Simulation summary

[HSE] trigonal ordered Ga0.5Al0.5N (space group P3m1, trigonal), under uniaxial strain of +2% in the [11-20] direction: calculated band gap = 4.09 eV
[MACE-MPA-0 (machine-learned potential)] rhombohedral ordered LaGa0.5In0.5O3 (space group R-3, rhombohedral): elastic constant C11 = 230.2 GPa, elastic constant C12 = 141.1 GPa, elastic constant C13 = 85.68 GPa, elastic constant C33 = 234.7 GPa, elastic constant C44 = 21.73 GPa
[SevenNet-l3i5 (machine-learned potential)] Li4ZrS3O (space group Cmc21): shear modulus (Hill average) = 16.53 GPa, Young's modulus (Hill average) = 43.57 GPa, Poisson's ratio (Hill average) = 0.318, longitudinal speed of sound in a polycrystal = 5.106 km/s, transverse speed of sound in a polycrystal = 2.639 km/s, elastic Debye temperature = 335.8 K
[r²SCAN] rhombohedral Br7 Ga4 (space group R-3m, rhombohedral), +0.75% isotropic strain within the (0001) plane: hole mass (harmonic mean over directions) = 2.687 m_e, energy relative to the unstrained cell = 0.198 meV/atom, mean in-plane stress, positive in tension = 0.246 GPa
[r2SCAN+D3(BJ)] trigonal S2 Se2 Sn1 Zr1 (space group P3m1, trigonal): mean electron effective mass = 0.46 m_e
[GGA-PBEsol] theta-Al2O3 (space group C2/m), -2.4% uniaxial strain along [001]: volume = 9.3 Å³/atom; vs expt.: unstrained Al2O3 (C2/m): volume 9.37 Å³/atom (diffraction)
[DFT-LDA] rhombohedral ordered InAl0.5Ga0.5O3 (space group R3, rhombohedral), under +1.5% shear between [1-100] and [0001]: mean electron effective mass = 0.23 m_e
[HSE06@PBE] K2SeBr6 (space group Fm-3m): calculated smallest direct gap = 2.980 eV
[GGA-PBEsol] orthorhombic ordered In0.5Ga0.5S (space group I222, orthorhombic): density = 4.682 g/cm³, mean distance to the nearest neighbour = 2.542 Å, lattice constant a = 6.271 Å, lattice constant b = 7.477 Å, lattice constant c = 7.524 Å, mean distance from the S site to its 2 nearest neighbours = 2.401 Å
[HSE03] monoclinic S6 Ti1 Zr2 (space group C2/m, monoclinic): calculated smallest direct gap = 1.074 eV
[GGA-PBEsol] monoclinic Hf1 O8 Sn3 (space group C2/m, monoclinic): hole mass (harmonic mean over directions) = 1.562 m_e
[PET-OMAD-S (machine-learned potential)] TlSe-type In0.5Ga0.5Se: volume = 24.6 Å³/atom
[GGA-PBE] hexagonal Mn2 Sc1 (space group P6_3/mmc, hexagonal), same cell size and shape as TaMn2: density of states within about 0.4 eV of the Fermi level = 1.084 states/eV per atom
[GGA-PBEsol] rhombohedral Ga1 In1 O3 (space group R-3, rhombohedral), -0.8% isotropic strain within the (0001) plane: strain normal to the (0001) plane = 0.727 %
[MACE-MPA-0 (machine-learned potential)] AuCrS2 (space group P-3m1): formation energy = -0.17 eV/atom
[r²SCAN] orthorhombic ordered CdSe0.5S0.25Te0.25 (space group Pmm2, orthorhombic), under uniaxial strain of +3% in the [100] direction: mean electron effective mass = 0.10 m_e
[GGA-PBE] orthorhombic ordered W0.5Mo0.5 (space group Cmmm, orthorhombic), under uniaxial strain of +1.5% in the [001] direction, other dimensions fixed: density of states within about 0.2 eV of the Fermi level = 0.535 states/eV per atom, mean Fermi velocity = 7.708 10⁵ m/s, uniaxial stress, positive in tension = 6.591 GPa
[vdW-DF2] orthorhombic Al4 N3 P1 (space group Amm2, orthorhombic): lowest optical phonon at the zone centre (negative if imaginary) = 163.6 cm⁻¹
[HSE06@PBE] trigonal Cd3 H4 O5 (space group P-3m1, trigonal): calculated band gap = 2.26 eV
[MACE-MPA-0 (machine-learned potential)] monoclinic ordered In0.5Ga0.5AlSe3 (space group Cm, monoclinic): volume = 29.3 Å³/atom
[GGA-PBE] tetragonal perovskite LaLiTi2O6: lowest optical phonon at the zone centre (negative if imaginary) = -214.8 cm⁻¹
[SCAN] PbMg2SeTe2 (space group Imm2), -1% uniaxial strain along [010]: mean electron effective mass = 0.57 m_e
[GFN1-xTB (tight binding)] trigonal Pt2 Se6 Ti1 (space group P-3m1, trigonal): volume = 18.7 Å³/atom
[DFT-LDA] orthorhombic Cs1 Na5 S6 (space group Amm2, orthorhombic): density = 2.581 g/cm³, mean distance to the nearest neighbour = 2.489 Å, lattice constant a = 5.235 Å, lattice constant b = 13.54 Å, lattice constant c = 7.993 Å, mean distance from the Cs site to its 6 nearest neighbours = 3.187 Å